PBEsol gives low cristobalite (SiO2) a calculated Eg of 5.55 eV. When SiO2 (quartz, P3121) is measured, the band gap is 9.0 eV (approximate).
WC gives PdCo2Fe (space group C2/m) a calculated Eg of 0.00 eV.
PBEsol predicts that HfCo6SiGe5 (space group P6mm) has a calculated Eg of 0.00 eV.
GW (G0W0 from PBE) predicts that Ca3AsSb (space group Pmm2) (under biaxial strain of -1% in the (001) plane) has a calculated Eg of 1.48 eV.
r2SCAN predicts that antifluorite Mg2Ge has a calculated Eg of 0.42 eV. In experiments on it, the band gap is 0.55 eV (polycrystal, thermal gap, extrapolated to 0 K).
PBE0 gives AlLaSc2O6 (space group R3) a calculated Eg of 6.57 eV.
HSE06 predicts that ordered Mg2Hf0.5Ti0.5O4 (space group P2221) has a calculated Eg of 5.29 eV.
GFN1-xTB (tight binding) predicts that a sheet of W2Se3S (+2% biaxial strain in its plane) has a calculated Eg of 1.78 eV.
WC predicts that ordered In0.5Al0.5P (space group P-4m2) (under biaxial strain of -0.5% in the (001) plane) has a calculated Eg of 1.46 eV. As measured, In0.5Al0.5P (zincblende random alloy, F-43m) has a smallest direct gap of 2.6 eV (film, low-temperature optical absorption).
PBE predicts that 1T-HfSe2 (+2.4% shear, axes [11-20] and [0001]) has a calculated Eg of 0.20 eV. As measured, unstrained HfSe2 (P-3m1) has a band gap of 1.1 eV.
rev-vdW-DF2 predicts that InNaBr4 (space group P3m1) ([11-20] axis strained uniaxially by -1.5%) (remark: doubtful: the gap is so narrow that the bands may be crossed or inverted) has a calculated Eg of 0.05 eV.
r2SCAN gives CuCd2GeO4 (space group Cm) (in the unit cell of Mg2CuGeO4) a calculated Eg of 0.00 eV.
LDA gives K2PbIF6 (space group Fm-3m) a calculated Eg of 0.00 eV.
PBE+D3 predicts that ordered In0.6Ga0.4P0.8As0.2 (space group R3m) (P = 8 GPa) has a calculated Eg of 0.88 eV.
PBE predicts that AlLuO3 (space group R3m) (-3% biaxial strain in (0001), no Poisson relaxation) has a calculated Eg of 3.98 eV.
HSE06@PBE predicts that NbLaO4 (space group P-4m2) has a calculated Eg of 3.43 eV. In the lab, NbLaO4 (monoclinic fergusonite, C2/c) shows a band gap of 4.35 eV (powder, UV-vis diffuse reflectance).